Calculated properties

With DFT (r2SCAN), we obtain for GaSc2N3 (Cmcm) (+3% biaxial strain in the (100) plane) a largest Ga–ligand distance in the first coordination shell of 2.322 Å and a lattice strain perpendicular to the (100) planes of -2.837 %.
Calculations on MnAgGa2 (P4/mmm, tetragonal) with WC yield an average DOS within approximately ±0.2 eV of the Fermi level of 0.416 states/eV per atom, an average band velocity magnitude at E_F of 4.314 10⁵ m/s, a spin polarization around the Fermi energy of 3.95 %, a maximum atom-resolved spin moment of 2.131 μB, a MCA energy (positive for easy-axis anisotropy) of 0.073 meV atom⁻¹ and a volumetric magnetocrystalline anisotropy K_mc (positive for easy axis, negative for easy plane) of 0.798 MJ/m³.
Calculations on U2Ni3Al (P6_3/mmc, hexagonal) with SevenNet-0 (machine-learned potential) (remark: without LO-TO splitting) yield a highest optical phonon frequency at Γ of 318 cm⁻¹.
Calculations on titanium diselenide (P6_3mc, hexagonal) (at 1 GPa) with r2SCAN+D3(BJ) yield a theoretical energy band gap of 0.00 eV. When TiSe2 (1T, normal (undistorted) phase, P-3m1) at ambient pressure is measured, the band gap is 0.08 eV (single crystal, ARPES).
Calculations on RbPbBi (P6_3mc, hexagonal) (on the lattice of RbSnBi) with hybrid DFT (HSE06) yield a theoretical minimum direct energy gap of 0.447 eV.
Calculations on Zr5Tl (Cmmm, orthorhombic) (+2.4% biaxial strain in the (010) plane) with DFT-PBEsol yield an average DOS within approximately ±0.2 eV of the Fermi level of 1.181 states/eV per atom, an elastic strain energy of 7.483 meV atom⁻¹ and an average in-plane normal stress (+ tensile, − compressive) of 2.120 GPa.
With hybrid DFT (HSE06), we obtain for Al4B3P3As4 (R3m, rhombohedral) a theoretical minimum direct energy gap of 1.328 eV.
With DFT (r2SCAN), we obtain for Sn3Cd4S3Se4 (R3m, rhombohedral) (on the lattice of Sn3Ge4S3Se4) an average DOS within approximately ±0.4 eV of the Fermi level of 0.073 states/eV per atom.
With PET-OMat-S (machine-learned potential), we obtain for copper cadmium tin selenide (Amm2, orthorhombic) a volume of 25.5 Å3/atom. As measured, Cu2CdSnSe4 (I-42m) has a volume of 24.26 Å³/atom (diffraction).
Calculations on bcc iron (Im-3m, cubic) (-1.6% uniaxial strain along [111]) with DFT-PBEsol yield an average DOS within approximately ±0.2 eV of the Fermi level of 0.947 states/eV per atom, an average band velocity magnitude at E_F of 4.202 10⁵ m/s, a spin polarization around the Fermi energy of 43.02 %, a maximum atom-resolved spin moment of 2.063 μB, a MCA energy (positive for easy-axis anisotropy) of -0.007 meV atom⁻¹ and a volumetric magnetocrystalline anisotropy K_mc (positive for easy axis, negative for easy plane) of -0.100 MJ/m³. As measured, unstrained Fe (Im-3m) has an ordered moment of 2.2 μB (for Fe, neutron scattering). As measured, unstrained Fe (bcc, Im-3m) has a magnetic anisotropy constant of 0.046 MJ/m³.
Calculations on Ni3In (I4/mmm, tetragonal) with DFT-PBEsol (remark: without LO-TO splitting) yield a highest optical phonon frequency at Γ of 261 cm⁻¹.
With SevenNet-0 (machine-learned potential), we obtain for Y3CoAl3Si2 (P-62m, hexagonal) a formation energy per atom of -0.69 eV atom⁻¹.